Crystal, Symmetry, Case, Theory, Remark, B0 [GPa], lab value
TiNbCo4, "F-43m, No. 216", -, SevenNet-l3i5 (machine-learned potential), -, 197, -
lithium arsenide (Li3As), "P63/mmc, No. 194", -, LDA, -, 40, -
TiWGe, "P-62m, No. 189", -, PET-OMat-S (machine-learned potential), -, 185, -
TaFePtNi, "P4mm, No. 99", -, PET-OMat-S (machine-learned potential), -, 193, -
isoferroplatinum (FePt3), -, -, EAM (force field), not the ground state, 275, -
ordered Sn0.5Ge1.5SiN4, "Pm, No. 6", -, MACE-MPA-0 (machine-learned potential), -, 163, -
α-tin monoxide, -, -, PBE+D3(BJ), -, 42, bulk modulus 35 GPa
Ga2AlP2Sb, P3m1, -, r²SCAN+rVV10, -, 76, -
iron (Fe), "Fm-3m, No. 225", -, MACE-MPA-0 (machine-learned potential), -, 64, Fe (Im-3m): bulk modulus 168 GPa
ordered Zn0.875Hg0.125Se0.75Te0.25, "Amm2, No. 38", -, Stillinger-Weber (force field), -, 69, -
Fe3CoPt4Ag4, Pmm2, -, PET-OMat-S (machine-learned potential), -, 141, -
titanium carbide (TiC), "Fm-3m, No. 225", at the lattice parameters of TiN, PBEsol, -, 339, "unstrained TiC (NaCl structure, Fm-3m): bulk modulus 242 GPa (from elastic constants)"
zinc selenide (ZnSe), "F-43m, No. 216", at the lattice parameters of ZnS, PW91, -, 111, unstrained ZnSe (F-43m): bulk modulus 62.4 GPa
Eu2CrMnBi4, "Imm2, No. 44", -, PET-OMat-S (machine-learned potential), -, 33, -
MnPtNi6, "Fm-3m, No. 225", -, SevenNet-0 (machine-learned potential), -, 195, -
VMn2Al, Pm-3m, -, MACE-MPA-0 (machine-learned potential), -, 165, -